First-principles data

## Mn3Co3GaSi (space group P4mm)
optB86b-vdW results
density of states within about 0.2 eV of the Fermi level: 0.853 states/eV per atom
spin polarisation near the Fermi level: 0.59 %
largest spin moment on one atom: 2.050 μB

## WCrO6, sheet
DFT (PBEsol) results
remark: doubtful
work function: 7.32 eV

## Li2ZnSnS4 (space group I-42m), -1.5% [100] uniaxial strain
PET-OMAD-S (machine-learned potential) results
energy relative to the unstrained cell: 0.436 meV/atom
uniaxial stress, positive in tension: -0.444 GPa

## ScTe (space group Fm-3m)
DFT (PBE) results
remark: doubtful: it includes the strain energy of another functional's geometry
formation energy: -1.09 eV/atom

## TlGaTe2, nanosheet, uniaxially strained in-plane by +0.75%, normal to a shortest lattice vector
revPBE results
remark: doubtful
electron affinity: 3.90 eV

## InGa5P6 (space group Cm)
PET-MAD-S 1.6 (machine-learned potential) results
bulk modulus: 77 GPa

## Sr3NbHf2O9 (space group P4/mmm)
SevenNet-l3i5 (machine-learned potential) results
lowest optical phonon at the zone centre (negative if imaginary): 19.13 cm⁻¹

## Mo3VS8 (space group Imm2), +1% [001] uniaxial strain
PBE+D3(BJ) results
longest distance from S to its first shell of neighbours: 2.406 Å
mean transverse strain: -0.174 %

## CdZnSn4O10 (space group Amm2)
HSE06@PBE results
calculated band gap: 2.35 eV

## NdO2 (space group Fm-3m), at a pressure of 4 GPa
HSEsol results
calculated band gap: 0.00 eV

## NaAuBr2 (space group R-3m), at a pressure of 0.5 GPa
DFT (r2SCAN) results
calculated band gap: 1.33 eV

## AsSe (space group Fm-3m)
MACE-MPA-0 (machine-learned potential) results
volume: 22.0 Å³/atom
lab value: AsSe (P21/c): volume 26.63 Å³/atom (diffraction)

## SnGeSi2O8 (space group Immm), at a pressure of 3 GPa
DFT (PBEsol) results
volume: 9.2 Å³/atom

## Y2Sc2GaN5 (space group C2/m)
PET-OMAD-S (machine-learned potential) results
lowest optical phonon at the zone centre (negative if imaginary): -85.47 cm⁻¹

## Cu3HgC (space group Pm-3m), (001) in-plane biaxial strain of -2.4%
DFT (PBE) results
lowest optical phonon at the zone centre (negative if imaginary): 81.41 cm⁻¹

## AlBP2, sheet
DFT (LDA) results
ionization energy: 5.35 eV